First-principles data

- ordered Ga$_{0.75}$Al$_{0.25}$Sb (Cm, #8), (010)-oriented surface, 6.5 Å thin film: GGA-PBEsol work function 4.67 eV
- 2H-indium(III) arsenide, (11$\bar{2}$0)-oriented surface, 4.4 Å thin film: PBE+D3(BJ) calculated smallest direct gap 1.831 eV; vs expt.: InAs (wurtzite, P63mc): band gap 0.48 eV (nanostructure, 10 K, polarized photocurrent spectroscopy)